Computed values

- PbGe2SnTe5 in P3m1, at 0.5 GPa: r2SCAN+rVV10 (remark: doubtful) D(E) averaged from about 0.2 eV below to about 0.2 eV above EF 0.390 states/eV per atom
- ordered Hf0.5Zr0.5C in No. 166: optB88-vdW D(E) averaged from about 0.2 eV below to about 0.2 eV above EF 0.145 states/eV per atom
- NbMoN2 in P-6m2, at 20 GPa: PBEsol volume per atom 9.7 A^3/atom
- Cl3Sc in No. 148: PET-OMat-S+D3(BJ) (machine-learned potential) volume per atom 25.8 A^3/atom [experiment: volume = 26.11 Å³/atom (293 K, diffraction)]
- NbRu2Si2Sr in No. 99: MACE-MPA-0 (machine-learned potential) min. optical phonon freq. at Γ (imag. as negative) 79.79 cm-1
- HfZrGeTiO8 in I-4: SevenNet-0 (machine-learned potential) modulus of rigidity (Hill average) 56.66 GPa, Hill-averaged Young's modulus 155.5 GPa, second-order elastic constant C11 345.1 GPa, second-order elastic constant C12 167.7 GPa, second-order elastic constant C13 127.8 GPa, second-order elastic constant C33 298.8 GPa
- PtSSe in No. 8: rev-vdW-DF2 D(E) averaged from about 0.4 eV below to about 0.4 eV above EF 0.150 states/eV per atom
- BiLi2S4Sb in No. 51, at 0.5 GPa: PBE+rVV10L theoretical bandgap energy 0.00 eV
- AsCl4N2P in No. 8: PBE+D3(BJ) heat of formation -0.35 eV/atom
- CaH4Rb2 in No. 139, -3% biaxial strain in the (110) plane, other dimensions held: PET-MAD-S 1.6 (machine-learned potential) strain energy per atom 5.755 meV atom⁻¹, mean in-plane normal stress in the tension-positive convention -1.558 GPa
- AgTi in No. 221: PBEsol D_calc 7.668 g/cm³, avg. NN distance rNN 2.798 Å, lattice constant a 3.231 Å, average distance from the Ti site to its 8 nearest neighbors 2.798 Å
- InLi3O2 in R-3m: SevenNet-0 (machine-learned potential) (remark: doubtful: it relaxed to a cell whose proportions differ from the given one's by over 8%) bulk modulus B0 47 GPa
- rock-salt VN in Fm-3m: WC D(E) averaged from about 0.2 eV below to about 0.2 eV above EF 0.838 states/eV per atom, average Fermi velocity 4.354 10⁵ m/s
- beta-CSi: B3LYP theoretical smallest direct gap 6.333 eV [experiment: smallest direct gap = 6.0 eV (3C, 298 K)]
- SnSiGeO6 in P1, +0.8% biaxial strain in the (010) plane: PBEsol (remark: doubtful) hole eff. mass (directional harmonic avg.) 4.059 mₑ
- BiCu2PS2 in I4/mmm: PBE volume per atom 21.8 A^3/atom
- ordered Cd0.5Hg0.5S in No. 115: LDA heat of formation -0.45 eV/atom
- Al2Au3GaSe6 in No. 8: PBEsol D_calc 6.604 g/cm³, avg. NN distance rNN 2.439 Å, lattice constant a 7.266 Å, b 12.63 Å, lattice parameter c 6.960 Å, β (conventional cell) 110.7 degrees
- ordered W0.5Mo0.5Ge0.25Si1.75 in No. 99, -2.4% biaxial strain in the (001) plane: r2SCAN relative change in the (001) interplanar spacing 0.978 %
- ordered SnPtS3.5Se0.5 in No. 8, -2% uniaxial strain along [010]: PET-OMAD-S (machine-learned potential) volume per atom 21.9 A^3/atom
- purple plague (Al2Au): SevenNet-0 (machine-learned potential) volume per atom 18.6 A^3/atom [experiment: volume = 18.00 Å³/atom (diffraction)]
- CuInTe2 in R-3m: PET-MAD-S 1.6 (machine-learned potential) heat of formation -0.18 eV/atom [experiment: CuInTe2 (I-42d): formation enthalpy = -107.1 kJ/mol]
- Ag2O3 in Fdd2, +2.4% uniaxial strain along [001], other dimensions held: PBE avg. NN distance rNN 2.005 Å, distance from silver to the closest atom in its first coordination shell 1.982 Å, distance from silver to the furthest atom in its first coordination sphere 2.081 Å
- Co2Li3O6Sb in No. 12: PBE D_calc 5.038 g/cm³, avg. NN distance rNN 2.063 Å, lattice constant a 5.364 Å, b 8.900 Å, lattice parameter c 5.273 Å, β (conventional cell) 111.0 degrees [experiment: a = 5.272, b = 9.087 Å (298 K, powder diffraction, on the paper's own axes)]